First-principles data

Task: estimate the SevenNet-l3i5 (machine-learned potential) result for tetragonal PdNi2Si2 (No. 139) (at 4 GPa).
Answer: average volume per atom 13 A^3/atom

Task: estimate the r2SCAN result for monoclinic CsRbAg6Te4 (No. 12) (+1.6% uniaxial strain along [001]).
Answer: average volume per atom 38 A^3/atom

Q: What does r2SCAN+D3(BJ) give for triclinic C9H7N5 (No. 2) (at 1.5 GPa)?
A: The average volume per atom is 9 A^3/atom.
Experimentally, C9H7N5 (P-1) at ambient pressure has a volume of 10.68 Å³/atom (293 K, diffraction).

Q: What does LDA+U give for Rb2NaFeBr6 (Immm) (spins parallel)?
A: The average volume per atom is 29 A^3/atom.

Q: What does HSE12s give for tetragonal Mg4Ta2Pd3Ir3 (No. 123)?
A: The average volume per atom is 15 A^3/atom.

Q: What does SevenNet-l3i5 (machine-learned potential) give for WFe3Ni4 (I4/mmm) (at 8 GPa)?
A: The average volume per atom is 11 A^3/atom.

Task: estimate the r2SCAN result for trigonal VMo2 (No. 164).
Answer: average volume per atom 15 A^3/atom

Task: estimate the rVV10 result for MnMoS4Cl (P4/nmm).
Answer: average volume per atom 25 A^3/atom

Q: What does PBEsol give for LaLuO3 (Pnma) (-2.4% biaxial strain in the (100) plane)?
A: The average volume per atom is 14 A^3/atom.

Task: estimate the PBEsol result for Co3Sn4 (R-3m).
Answer: average volume per atom 17 A^3/atom

Task: estimate the SOGGA result for orthorhombic YTaN2O (No. 26) (at 20 GPa).
Answer: average volume per atom 11 A^3/atom

Task: estimate the PBEsol result for rhombohedral ScInGaAlSe6 (No. 146).
Answer: average volume per atom 24 A^3/atom

Q: What does PBEsol give for SrZn2Sb2 (P-3m1)?
A: The average volume per atom is 26 A^3/atom.
As measured, it has a volume of 27.06 Å³/atom (diffraction).

Task: estimate the LDA result for alpha-carbon monoxide.
Answer: average volume per atom 17 A^3/atom

Q: What does r2SCAN give for hexagonal NbCuCo (No. 194)?
A: The average volume per atom is 13 A^3/atom.

Q: What does SevenNet-l3i5 (machine-learned potential) give for tetragonal YIn2As3 (No. 139)?
A: The average volume per atom is 24 A^3/atom.

Q: What does PBEsol give for cubic sodium tetraselenoantimonate?
A: The average volume per atom is 25 A^3/atom.
As measured, it has a volume of 26.38 Å³/atom (diffraction).

Task: estimate the r2SCAN result for tetragonal Nb2Ga (No. 139).
Answer: average volume per atom 17 A^3/atom

Task: estimate the rVV10 result for Sn2H2Cl4 (P21/c) (+2% biaxial strain in the (001) plane).
Answer: average volume per atom 25 A^3/atom

Q: What does PET-MAD-S 1.6 (machine-learned potential) give for InNbCN (P-6m2)?
A: The average volume per atom is 12 A^3/atom.

Q: What does PBEsol give for orthorhombic SnPtS4 (No. 28)?
A: The average volume per atom is 22 A^3/atom.

Task: estimate the r2SCAN result for tetragonal Pd6NiBi (No. 123) (-2% uniaxial strain along [001]) (remark: doubtful).
Answer: average volume per atom 16 A^3/atom

Q: What does PBEsol give for orthorhombic Ni2RhAl5 (No. 44)?
A: The average volume per atom is 13 A^3/atom.

Task: estimate the PET-OMat-S (machine-learned potential) result for tetragonal YNi4Si6 (No. 121).
Answer: average volume per atom 14 A^3/atom